lead dioxide (No. 12), pressure: 6 GPa / r2SCAN / lowest optical phonon at the zone centre (negative if imaginary) 79.12 cm⁻¹
MoNiTi (No. 69) / PBEsol / density of states within about 0.2 eV of the Fermi level 1.059 states/eV per atom / shear modulus (Hill average) 74.37 GPa / Young's modulus (Hill average) 199.8 GPa / Drude plasma energy (mean over directions) 3.673 eV / resistivity times mean free path, ρλ (mean over directions) 10.43 10⁻¹⁶ Ω m² / Poisson's ratio (Hill average) 0.343
Ga5P4Sb (No. 82) / LDA / calculated band gap 1.10 eV
Rb2NiF6 (Fm-3m) / r2SCAN / volume 16.4 Å³/atom; vs experimental value: volume = 16.83 Å³/atom (diffraction)
Hg5S2Se3 (No. 160) / Stillinger-Weber (force field) / volume 26.9 Å³/atom
B3 aluminum antimonide / PET-MAD-S 1.6 (machine-learned potential) / formation energy -0.26 eV/atom; vs experimental value: formation enthalpy = -50.4 kJ/mol
C2GeSi2Sn (No. 156) / r2SCAN / lattice constant a 3.503 Å / lattice constant c 8.790 Å / density 4.827 g/cm³ / mean distance to the nearest neighbour 2.060 Å
AgSiY2 (No. 225) / MS-PBEl / formation energy -0.48 eV/atom